DFT results

compound  space group  case  method  remark  result  lab value
ordered MgS0.5Se0.25Te0.25  #160  -  vdW-DF3-opt2  -  calculated band gap 1.30 eV  -
CdCu2SSe3Sn  #8  -  HSE06  -  calculated smallest direct gap 0.819 eV  -
BrCl4IRb2Se  #107  -  r2SCAN  -  m_e* 0.46 mₑ  -
HfMoZnZr  #99  -  SevenNet-0 (machine-learned potential)  -  lowest optical phonon frequency at Γ (imaginary shown as negative) 93.56 1/cm  -
Hf3S5Se  #8  -  PET-MAD-S 1.6+D3(BJ) (machine-learned potential)  -  compression modulus 34 GPa  -
Mo2TaZr  #225  -  SCAN  -  average volume per atom 17.3 Å³/atom  -
ordered Mg1.5Zn0.5CuO3  #6  -  rVV10  without LO-TO splitting  ω_max(Γ) 651 1/cm  -
nickel germanide  #129  under biaxial strain of -3% in the (110) plane  HISS  -  electronic DOS in a window of about ±0.2 eV centered on the Fermi energy 0.212 states/eV per atom; Fermi-surface average of v_F 8.525 10⁵ m/s; E_strain 31.90 meV/atom; average in-plane stress (tensile positive) -14.68 GPa  -
Al2LaPt2Sc  #164  8 GPa  MACE-MPA-0 (machine-learned potential)  without LO-TO splitting  ω_max(Γ) 333 1/cm  -
ordered PbMgS1.5Se0.5  #25  -  TM  -  m_e* 0.47 mₑ  -
GaIn2N5Y2  #166  -  r2SCAN  -  static relative permittivity 49.4  -
FeGa2  Fddd  -  HSE06  -  formation energy from the elements 0.36 eV/atom  -
CsRbSn2F6  Amm2  -  HSE06  without LO-TO splitting  ω_max(Γ) 492 1/cm  -
CaIn2SiGe  C2/m  -  HSE06  -  electronic DOS in a window of about ±0.2 eV centered on the Fermi energy 0.080 states/eV per atom  -
ordered Mg0.25Zn0.25Cd0.5S0.75Se0.25  #8  -  HSE06  -  calculated band gap 2.57 eV  -
β-hafnium molybdate  #15  under biaxial strain of -2% in the (001) plane  r2SCAN  -  calculated smallest direct gap 3.377 eV  -
ordered CuIn0.5Al0.5Se2  #121  -  PBEsol  -  G_Hill 25.49 GPa; Young's modulus (Voigt–Reuss–Hill average) 68.02 GPa; c11 89.14 GPa; c12 59.36 GPa; c13 57.27 GPa; c33 89.05 GPa  -
ordered Cd0.25Mg0.75O  #65  -  PBEsol  -  calculated band gap 2.28 eV  -
Ta4NiPd5  Cmmm  -  r2SCAN  -  electronic DOS in a window of about ±0.2 eV centered on the Fermi energy 0.655 states/eV per atom  -
Ru2Sc3Tl  #123  with the lattice vectors of Sc3Ru2Al  r2SCAN  -  lowest optical phonon frequency at Γ (imaginary shown as negative) 77.09 1/cm  -
palladium ditelluride  #58  -  HSE06  doubtful: it relaxed to a cell whose proportions differ from the given one's by over 8%  average volume per atom 25.8 Å³/atom  PdTe2 (P-3m1): volume 23.90 Å³/atom (113 K, diffraction)
CuGe3Sr  #107  with the lattice vectors of SrPtGe3  HISS  -  lowest optical phonon frequency at Γ (imaginary shown as negative) 93.98 1/cm  -
ordered CsLi2P0.5Sb0.5  #25  -  PBEsol+D4  -  average volume per atom 26.9 Å³/atom  -
ordered MgS0.8Te0.2  #160  -  HSE06  -  calculated smallest direct gap 2.109 eV; directionally averaged hole effective mass (harmonic mean) 0.454 mₑ  -
GeSi4Sn  #44  0.5 GPa  mBJ  -  calculated smallest direct gap 0.903 eV  -
Cu2MgSe2SiTe2  #5  -  PBEsol  doubtful  static relative permittivity 12.0  -
Al5As5GaSb  #156  -  r2SCAN  -  m_e* 0.11 mₑ  -
O4Ra3S2Sr3  #2  -  LDA  doubtful  directionally averaged hole effective mass (harmonic mean) 0.932 mₑ  -
yttrium diboride  #139  -  LDA  -  average volume per atom 14.6 Å³/atom  YB2 (P6/mmm): volume 12.12 Å³/atom (diffraction)
IrPtSn4  #123  under biaxial strain of +0.8% in the (001) plane  PBEsol  -  average volume per atom 21.9 Å³/atom  -
Au2BrCs3  #71  2 GPa  r2SCAN  without LO-TO splitting  ω_max(Γ) 106 1/cm  -
CdCsNaTe2  #119  -  r2SCAN  -  m_e* 0.20 mₑ  -